DFT results

compound & symmetry & case & method & remark & result & measured \\
\hline
KTaN2 & I-42d & neutral Ta vacancy, 32-atom cell, from the pure elements & DFT (PBEsol) & - & defect formation energy 13.83 eV & - \\
vanadium(V) oxide & Cc & neutral helium interstitial, 28-atom cell & DD-RSH-CAM & doubtful: the cells may differ in a second way, such as a distortion that only some of them made, so their differences needn't come from the stated change & calculated widest gap near the Fermi level 4.435 eV; calculated gap between filled and empty levels 4.435 eV & undoped V2O5 (Pmmn): band gap 2.34 eV \\
Zn$_{6}$S$_{2}$SeTe$_{3}$ & Cm & - & PBEsol0 & - & calculated widest gap near the Fermi level 2.298 eV; calculated gap between filled and empty levels 2.298 eV & - \\
CoCl3 & R-3 & sheet, 1 layer & MVS & - & electron affinity 5.67 eV & - \\
Zr3TiN & C2/m & - & DFT (PBEsol) & - & volume 17.7 Å³/atom & - \\
ordered Cd$_{0.8}$Zn$_{0.2}$O & R3m & - & DFT (PBEsol) & - & bulk modulus 108 GPa & - \\
Cu2Al3 & P-3m1 & Cd substituting for Cu, 1 in 12 & r2SCAN meta-GGA & - & density of states within about 0.4 eV of the Fermi level 0.251 states/eV per atom & - \\
1T-palladium diselenide & P$\bar{3}$m1 & palladium-site platinum, 1 in 9 & HSE06 hybrid DFT & - & density of states within about 0.4 eV of the Fermi level 0.268 states/eV per atom & - \\
β-thulium disilicate & - & - & N12-SX & not the ground state & net moment 0.36 μB/atom & - \\
gallium nitride & P$\bar{6}$m2 & - & DD-r2SCANH & - & calculated band gap 2.92 eV & GaN (wurtzite, P63mc): band gap 3.51 eV (2 K) \\
ordered Ta$_{0.25}$Nb$_{0.75}$Al$_{3}$ & P2/m & - & DFT-LDA & - & density of states within about 0.4 eV of the Fermi level 0.179 states/eV per atom & - \\
hexagonal potassium lithium sulfate & - & oxygen-site phosphorus (2-fold site), 1 in 24 & DFT (PBEsol) & - & substitution energy 5.91 eV & - \\